According to PBE+D3(BJ), S₂SeSn₂Te (space group P3m1) has a cell length a of 3.800 Å, a lattice parameter c of 12.04 Å, a D_calc of 5.604 g/cm^3, an avg. NN distance r_NN of 2.692 Å, a shortest S–neighbor distance in the first coordination shell of 2.622 Å and a d_max from S to its first coordination shell of 2.624 Å. At the DFT (PBE) level, AlN₃Ti₂V₂ (space group P6₃mc) shows a cell length a of 2.960 Å, a lattice parameter c of 22.95 Å, a D_calc of 5.086 g/cm^3, an avg. NN distance r_NN of 2.135 Å, a shortest Ti–neighbor distance in the first coordination shell of 2.023 Å and a d_max from Ti to its first coordination shell of 2.131 Å. In the lab, unstrained W0.50Ta0.50Se2 (alloy, CdCl2 type, R-3m) shows a density of 8.999 g/cm³ (powder, X-ray density). According to PBE+D3(BJ), Se₄TaW (space group P6̄m2) (-0.75% [112̄0] uniaxial strain) has a cell length a of 3.359 Å, a lattice parameter c of 12.55 Å, a D_calc of 9.259 g/cm^3, an avg. NN distance r_NN of 2.560 Å, a shortest Ta–neighbor distance in the first coordination shell of 2.577 Å and a d_max from Ta to its first coordination shell of 2.583 Å. Experimentally, Ni3Si (Cu3Au type, Pm-3m) at ambient pressure has a = 3.507 Å. Experimentally, Ni3Si (Pm-3m) at ambient pressure has a density of 7.87 g/cm³. According to DFT (PBEsol), trinickel silicide (Ni₃Si) (space group Pm3̄m) (2.5 GPa) has a cell length a of 3.449 Å, a D_calc of 8.262 g/cm^3, an avg. NN distance r_NN of 2.439 Å, a shortest Si–neighbor distance in the first coordination shell of 2.439 Å, a d_max from Si to its first coordination shell of 2.439 Å and a volumetric strain of -1.020 %. Experiment gives AlH3 (Pnnm) a = 5.381, b = 7.356, c = 5.775 Å (293 K, diffraction, on the paper's own axes). Experiment gives AlH3 (R-3c) a density of 1.48 g/cm³. According to DFT (PBEsol), γ-aluminum hydride has a cell length a of 5.420 Å, a unit cell dimension b of 7.348 Å, a lattice parameter c of 5.745 Å, a D_calc of 1.307 g/cm^3, an avg. NN distance r_NN of 1.712 Å and a shortest H–neighbor distance in the first coordination shell of 1.691 Å. At the DFT (PBEsol) level, GeN₄O₂SiTi₂ (space group P1) ((001) in-plane biaxial strain of -1%) shows a cell length a of 5.113 Å, a unit cell dimension b of 5.610 Å, a lattice parameter c of 5.723 Å, a D_calc of 3.227 g/cm^3, an avg. NN distance r_NN of 1.753 Å and a shortest Si–neighbor distance in the first coordination shell of 1.647 Å. At the DFT (PBE) level, CaAl2HfO6 (space group Imm2) (at 8 GPa) shows a cell length a of 5.186 Å, a unit cell dimension b of 7.352 Å, a lattice parameter c of 5.125 Å, a D_calc of 6.264 g/cm^3, an avg. NN distance r_NN of 1.926 Å and a shortest Ca–neighbor distance in the first coordination shell of 2.179 Å. Experimentally, Ni3Sn4 (C2/m) has a = 12.214, b = 4.06, c = 5.219 Å (diffraction, on the paper's own axes). Experimentally, unstrained Ni3Sn4 (C2/m) has a density of 8.65 g/cm³ (298 K). At the DFT (PBEsol) level, Ni3Sn4 (space group C2/m) (+1% biaxial strain in the (001) plane) shows a cell length a of 12.24 Å, a unit cell dimension b of 4.074 Å, a lattice parameter c of 5.147 Å, a D_calc of 8.739 g/cm^3, an avg. NN distance r_NN of 2.575 Å and a shortest Ni–neighbor distance in the first coordination shell of 2.532 Å. According to r2SCAN meta-GGA, ordered CdSe₀.₅Te₀.₅ (space group C222) (chemically ordered, C222) has a cell length a of 6.345 Å, a unit cell dimension b of 19.03 Å, a lattice parameter c of 6.348 Å, a D_calc of 5.608 g/cm^3 and an avg. NN distance r_NN of 2.707 Å. According to DFT (PBE), Hg₉Mn₄Pr₁₁ (space group Cmmm) has a cell length a of 14.88 Å, a unit cell dimension b of 22.37 Å and a lattice parameter c of 3.846 Å. At the DFT (PBEsol) level, Ni6GaAl (space group P4/mmm) shows a cell length a of 3.523 Å, a lattice parameter c of 7.051 Å, a D_calc of 8.516 g/cm^3, an avg. NN distance r_NN of 2.490 Å, a shortest Ga–neighbor distance in the first coordination shell of 2.491 Å and a d_max from Ga to its first coordination shell of 2.495 Å. At the DFT (PBE) level, BiGaIn₂O₆ (space group R3) shows a cell length a of 5.567 Å, a lattice parameter c of 14.89 Å, a D_calc of 7.534 g/cm^3 and an avg. NN distance r_NN of 2.098 Å. According to DFT (PBE), CdNi₂Sm₂ (space group P4/mbm) has a cell length a of 7.410 Å and a lattice parameter c of 3.812 Å. According to DFT (PBEsol), Hf₆N₈TaZr (space group Fmm2) has a cell length a of 6.212 Å, a unit cell dimension b of 10.78 Å, a lattice parameter c of 10.76 Å, a D_calc of 13.41 g/cm^3, an avg. NN distance r_NN of 2.226 Å and a shortest N–neighbor distance in the first coordination shell of 2.211 Å. At the DFT (PBE) level, PtSi₂Zr (space group Pmn2₁) ((010) in-plane biaxial strain of +1.2%) shows a cell length a of 4.140 Å, a unit cell dimension b of 5.751 Å, a lattice parameter c of 5.414 Å, a D_calc of 8.824 g/cm^3, an avg. NN distance r_NN of 2.604 Å and a shortest Zr–neighbor distance in the first coordination shell of 2.804 Å. According to r2SCAN meta-GGA, C₆Ta₄TiW (space group C2/m) ((100) in-plane biaxial strain of +1.2%) has a cell length a of 5.391 Å, a unit cell dimension b of 9.508 Å, a lattice parameter c of 5.490 Å, a D_calc of 12.89 g/cm^3, an avg. NN distance r_NN of 2.211 Å and a shortest W–neighbor distance in the first coordination shell of 2.221 Å. According to PBE+U, CsF₅NiPd (space group Imma) has a cell length a of 6.666 Å, a unit cell dimension b of 7.579 Å and a lattice parameter c of 10.68 Å. According to DFT (PBE), In2PAs (space group P-4m2) (+1.5% biaxial strain in the (001) plane) has a cell length a of 4.356 Å, a lattice parameter c of 5.971 Å, a D_calc of 4.918 g/cm^3, an avg. NN distance r_NN of 2.626 Å, a shortest In–neighbor distance in the first coordination shell of 2.611 Å and a d_max from In to its first coordination shell of 2.670 Å. According to DFT (PBEsol), LuNi₄Si₄Y (space group C2/m) ((001) in-plane biaxial strain of -1.5%) has a cell length a of 10.03 Å, a unit cell dimension b of 3.847 Å, a lattice parameter c of 7.870 Å, a D_calc of 7.212 g/cm^3, an avg. NN distance r_NN of 2.395 Å and a shortest Si–neighbor distance in the first coordination shell of 2.244 Å. At the DFT (PBE) level, Ge₂Ni₄Sc₅Si₄ (space group Immm) shows a cell length a of 3.919 Å, a unit cell dimension b of 9.151 Å and a lattice parameter c of 13.16 Å. According to DFT (PBE), Fe₅GePr (space group P6₃/mmc) has a cell length a of 4.933 Å and a lattice parameter c of 19.54 Å. According to DFT (PBE), Sc3Fe4IrC2 (space group P4/mbm) has a cell length a of 9.247 Å and a lattice parameter c of 2.901 Å. According to DFT (PBEsol), MgSb₂ (space group P2₁/m) has a cell length a of 4.579 Å, a unit cell dimension b of 4.033 Å, a lattice parameter c of 8.443 Å, a D_calc of 5.712 g/cm^3, an avg. NN distance r_NN of 2.929 Å and a conventional unit-cell parameter β of 93.03 degrees. At the DFT (PBEsol) level, AlAsBSb (space group Pm) (Pm atomic arrangement with 50% mixed pairs) shows a cell length a of 6.519 Å, a unit cell dimension b of 3.806 Å, a lattice parameter c of 6.607 Å, a D_calc of 4.750 g/cm^3 and an avg. NN distance r_NN of 2.250 Å.